DFT results

At the PBE+D3(BJ)-ATM level, alpha-cristobalite SiO₂ (external pressure of 1.5 GPa) shows a volume of 13.0 Å3/atom. When SiO2 (P41212) at ambient pressure is measured, the volume is 14.35 Å³/atom (diffraction).

According to PBE+D2, RuCoPdNi [No. 47] (remark: doubtful: it includes the strain energy of another functional's geometry) has an enthalpy of formation of 0.23 eV atom⁻¹.

At the DFT-LDA level, In₃P₂As [No. 156] shows an enthalpy of formation of -0.21 eV atom⁻¹.

At the HSEsol level, Ba₂TiSnO₆ [No. 99] (+1% biaxial strain in (001), no Poisson relaxation) shows a theoretical E_gap of 3.46 eV.

According to PET-OMAD-S (machine-learned potential), a sheet of Sb2TaNbS8 (-1% biaxial strain in its plane) has a strain energy of 1.863 meV per atom and a mean normal membrane stress (tension positive) of -0.790 N/m.

At the DFT (PBE) level, matlockite (PbFCl) (biaxially strained by +1.5% in the (001) plane) shows an a of 4.205 angstrom, a unit-cell edge length c of 7.218 angstrom, a ρ of 6.807 g cm⁻³, an average nearest-neighbor distance of 2.768 angstrom, a smallest first-neighbour distance of fluorine of 2.575 angstrom and a distance from fluorine to the furthest atom in its first coordination sphere of 2.575 angstrom. As measured, unstrained PbFCl (matlockite, P4/nmm) has a = 4.106, c = 7.23 Å (299 K, X-ray diffraction) and a density of 7.16 g/cm³ (calculated from measured cell, X-ray cell).

At the DFT (PBE) level, Y₃Sc₂GaN₆ [No. 156] (biaxially strained by +1.6% in the (112̄0) plane) shows an electron effective mass of 0.24 m_e.

At the PBE+U level, Ni4PbO8 [R-3m] shows a volume of 12.9 Å3/atom.

According to r2SCAN meta-GGA, TiPtS₄ [No. 10] (at the lattice parameters of ZrPtS₄) has a harmonic mean of the directional hole effective masses of 0.578 m_e.

According to GFN1-xTB (tight binding), TiMo₃S₈ [No. 187] (remark: doubtful: it relaxed to a cell whose proportions differ from the given one's by over 8%) has a minimum optical phonon frequency ω_min at the Γ point (imaginary modes negative) of 13.13 cm^-1.

According to PBE+D3(BJ), FeSbS4 [Cm] (+2.25% shear strain between [010] and [001]) has a DOS near E_F (about ±0.4 eV) of 0.751 states/eV per atom, a largest local spin magnetic moment μ_spin of 1.865 Bohr magnetons, a strain energy of 0.218 meV per atom and a shear stress of 0.155 GPa.

According to r2SCAN meta-GGA, Ca3LaPb8 [P-4m2] has an enthalpy of formation of -0.35 eV atom⁻¹.

At the DFT (PBEsol) level, MgCd5Se3Te3 [P3m1] (+0.5% uniaxial strain along [0001]) shows a volume of 31.0 Å3/atom.

According to r2SCAN meta-GGA, ordered Ta₀.₄Nb₀.₆C [No. 71] (+1.5% strain along the [100] axis, no transverse cell relaxation) has an average nearest-neighbor distance of 2.239 angstrom, a smallest first-neighbour distance of tantalum of 2.236 angstrom and a distance from tantalum to the furthest atom in its first coordination sphere of 2.254 angstrom.

At the DFT (PBEsol) level, Sc₃Ti₂N₃O₄ [No. 119] (external pressure of 8 GPa) shows a volume of 10.7 Å3/atom.

At the DFT (PBE) level, ordered AlP₀.₂₅Sb₀.₇₅ [No. 38] (at the lattice parameters of Ga₄PSb₃) shows an electron effective mass of 0.13 m_e.